Computed values

According to PBE+U, calcium indium chromium oxide (Ca<sub>3</sub>InCrO<sub>6</sub>) (R-3c) has an atomic volume of 13 Å^3/atom. According to PBE+D3(BJ), rutile MgF<sub>2</sub> (P4<sub>2</sub>/mnm) (under biaxial strain of -0.5% in the (001) plane) has an atomic volume of 11 Å^3/atom. In experiments on unstrained MgF2 (P42/mnm), the volume is 10.73 Å³/atom (diffraction). At the DFT-r2SCAN level, ScBN<sub>2</sub> (P3m1) shows an atomic volume of 10 Å^3/atom. At the DFT-PBE level, CdZn<sub>4</sub>SSe<sub>4</sub> (R3m) (+0.75% [0001] uniaxial strain) shows an atomic volume of 24 Å^3/atom. At the DFT-PBE level, BaSrHfNbO6 (Pmmm) shows an atomic volume of 14 Å^3/atom. According to SevenNet-0 (machine-learned potential), magnesium cadmium aluminum oxide (MgCdAl<sub>4</sub>O<sub>8</sub>) (F-43m) has an atomic volume of 10 Å^3/atom. According to MACE-MPA-0 (machine-learned potential), Sc2CdS4 (Fd-3m) has an atomic volume of 23 Å^3/atom. At the WC level, cubic perovskite CaSnO<sub>3</sub> shows an atomic volume of 13 Å^3/atom. Experiment gives it a volume of 10.97 Å³/atom (diffraction).